HSE03 predicts that Ba3Ti2SnO9 (space group No. 65) (+2.4% axial strain in the [100] direction) has a calculated band gap of 3.42 eV.
DFT-PBE predicts that Ca2FeSbO6 (space group P21/m) (+4.5% biaxial strain in the (100) plane) (remark: not the ground state) has a volume of 12.8 Å³ per atom.
DFT-r2SCAN predicts that NbZrN2 (space group No. 187) has a density of states within about 0.2 eV of the Fermi level of 0.431 states/eV per atom and a mean Fermi velocity of 3.427 10⁵ m/s.
MACE-MPA-0+D3(BJ) (machine-learned potential) gives rock-salt AgCl (space group Fm-3m) (started as rocksalt) a formation energy of -0.56 eV per atom. Experiment gives it a formation enthalpy of -127.1 kJ/mol (chlorargyrite, 298.15 K).
EAM (force field) predicts that Fe2PtNi (space group Pmmm) (+4.5% biaxial strain in the (010) plane, other dimensions held) has an energy relative to the unstrained cell of 46.16 meV/atom and a mean in-plane stress, positive in tension of 12.59 GPa.
DFT-PBE gives TaNbAl6 (space group C2/m) a density of states within about 0.2 eV of the Fermi level of 0.130 states/eV per atom.
MACE-MPA-0 (machine-learned potential) gives Pb2TiSiO6 (space group No. 225) a lowest optical phonon at the zone centre (negative if imaginary) of 50.74 cm⁻¹.
DFT-PBE gives Ba3TaTi2O9 (space group P4/mmm) (-1.5% uniaxial strain along [100]) a volume of 13.5 Å³ per atom.
HSE06@PBE predicts that KNaO (space group F-43m) (at 10 GPa) has a calculated smallest direct gap of 4.329 eV.
DFT-PBEsol predicts that zinc blende BeO has a calculated smallest direct gap of 7.417 eV. In experiments on BeO (wurtzite, P63mc), the band gap is 10.6 eV.
DFT-PBE predicts that InGaAl2O6 (space group No. 8) (uniaxial strain ∥ [100]: -3%, transverse dimensions constant) has a mean distance to the nearest neighbour of 1.882 Å, a shortest distance from Ga to its first shell of neighbours of 1.881 Å and a longest distance from Ga to its first shell of neighbours of 1.931 Å.
rSCAN predicts that pyrochlore Lu2Zr2O7 (remark: doubtful: it includes the strain energy of another functional's geometry) has a formation energy of -3.78 eV per atom.
Tersoff (force field) gives wurtzite ZnO (space group No. 186) an elastic constant C44 of 43.43 GPa. Measurements on it find a C44 of 42.47 GPa (hexagonal, single crystal, 298 K).
MACE-MPA-0 (machine-learned potential) gives Sr7CaHf8O24 (space group No. 221) a volume of 14.1 Å³ per atom.
PBE+D3(BJ) predicts that Al3PAs2 (space group No. 156) has an electron effective mass of 0.33 electron masses.
revTPSS predicts that NbWC2 (space group No. 25) has a density of states within about 0.2 eV of the Fermi level of 0.615 states/eV per atom and a mean Fermi velocity of 3.705 10⁵ m/s.